[HSE06] Ta2Al (I4/mmm): lowest optical phonon at the zone centre (negative if imaginary) = 140.8 cm⁻¹
[HSE06] Nb₅W (C2/m): lowest optical phonon at the zone centre (negative if imaginary) = 107.1 cm⁻¹
[HSE06] LaNiPdTi₂ (I4mm): lowest optical phonon at the zone centre (negative if imaginary) = 97.55 cm⁻¹
[r²SCAN+D3(BJ)-ATM] BaCdH2O2F2 (Pm): lowest optical phonon at the zone centre (negative if imaginary) = 53.07 cm⁻¹, mean electronic relative permittivity = 2.633, long-wavelength refractive index (mean over directions) = 1.623
[HSE06] AuCoSe₂ (P6₃/mmc): lowest optical phonon at the zone centre (negative if imaginary) = 27.33 cm⁻¹
[PET-OMAD-S+D3(BJ) (machine-learned potential)] BrIPb (R3̄m): lowest optical phonon at the zone centre (negative if imaginary) = 19.76 cm⁻¹
[SevenNet-0 (machine-learned potential)] Ti₂W (I4/mmm), (001) biaxial strain, ε = +1.5%: lowest optical phonon at the zone centre (negative if imaginary) = 102.8 cm⁻¹
[PET-OMAD-S (machine-learned potential)] Mo₂Nb₂RhTa (I4mm), at 8 gigapascals: lowest optical phonon at the zone centre (negative if imaginary) = 77.48 cm⁻¹
[AM05] platinum monosilicide (P4/nmm): lowest optical phonon at the zone centre (negative if imaginary) = 101.2 cm⁻¹
[SevenNet-l3i5 (machine-learned potential)] Ag₂Pt₃ (P3̄m1): lowest optical phonon at the zone centre (negative if imaginary) = 28.08 cm⁻¹
[HSE06] AuI₂Rb₃ (Immm): lowest optical phonon at the zone centre (negative if imaginary) = 32.24 cm⁻¹
[r²SCAN] AlBa₂Ga (R3m): lowest optical phonon at the zone centre (negative if imaginary) = 53.74 cm⁻¹
[HSE06] full-Heusler Ru₂SiV, at 7.5 gigapascals (remark: not the ground state): lowest optical phonon at the zone centre (negative if imaginary) = 255.3 cm⁻¹
[PET-OMat-S+D3(BJ) (machine-learned potential)] Bi₂CsLi₅ (P3m1): lowest optical phonon at the zone centre (negative if imaginary) = 24.24 cm⁻¹
[PBEsol] Bi₆Ga₅In (P3m1), (0001) biaxial strain, ε = -2%: lowest optical phonon at the zone centre (negative if imaginary) = 17.62 cm⁻¹
[PBEsol] Sc5InYN7 (R3m): lowest optical phonon at the zone centre (negative if imaginary) = 76.31 cm⁻¹, mean lattice thermal conductivity at 300 K = 11.68 W/(m K), lattice thermal conductivity across the c axis at 300 K = 13.11 W/(m K), lattice thermal conductivity along the c axis at 300 K = 8.813 W/(m K), mean lattice thermal conductivity at 300 K with a single isotope of each element = 11.68 W/(m K)
[WC] AuHK₂ (R3̄m): lowest optical phonon at the zone centre (negative if imaginary) = 77.63 cm⁻¹
[PBEsol] CdHg₃Se₅Zn (R3m): lowest optical phonon at the zone centre (negative if imaginary) = 18.47 cm⁻¹, mean lattice thermal conductivity at 300 K = 1.033 W/(m K), lattice thermal conductivity across the c axis at 300 K = 1.237 W/(m K), mean lattice thermal conductivity at 300 K with a single isotope of each element = 1.041 W/(m K)
[r²SCAN] Cl₄CsK₂Tl (P2/m), (001) biaxial strain, ε = +2.4%: lowest optical phonon at the zone centre (negative if imaginary) = 29.54 cm⁻¹, mean electronic relative permittivity = 2.609, long-wavelength refractive index (mean over directions) = 1.615
[r²SCAN+D3(BJ)] 3R-WS2 (R3m), +1.5% biaxial strain in the (0001) plane: lowest optical phonon at the zone centre (negative if imaginary) = 295.2 cm⁻¹, mean lattice thermal conductivity at 300 K = 116.1 W/(m K), lattice thermal conductivity across the c axis at 300 K = 172.2 W/(m K), lattice thermal conductivity along the c axis at 300 K = 3.825 W/(m K), mean lattice thermal conductivity at 300 K with a single isotope of each element = 157.4 W/(m K); vs observed: unstrained WS2 (P63/mmc): thermal conductivity = 53 W/(m K) (bilayer), thermal conductivity = 124 W/(m K) (in the basal plane, 295 K), thermal conductivity = 2.9 W/(m K) (along c, 295 K, frequency-domain thermoreflectance)
[r²SCAN] AsMgRb (P4/nmm): lowest optical phonon at the zone centre (negative if imaginary) = 70.89 cm⁻¹, mean lattice thermal conductivity at 300 K = 3.332 W/(m K), lattice thermal conductivity across the c axis at 300 K = 4.365 W/(m K), lattice thermal conductivity along the c axis at 300 K = 1.265 W/(m K), mean lattice thermal conductivity at 300 K with a single isotope of each element = 3.392 W/(m K)
[HSE06] FeGa₅Hf (P4/mmm): lowest optical phonon at the zone centre (negative if imaginary) = 100.3 cm⁻¹
[r²SCAN] SeSi₂TeZr₂ (P4mm): lowest optical phonon at the zone centre (negative if imaginary) = 83.62 cm⁻¹
[rVV10] 1T-niobium(IV) selenide, shear strain of +5.4% between the [112̄0] and [0001] directions: lowest optical phonon at the zone centre (negative if imaginary) = 139.1 cm⁻¹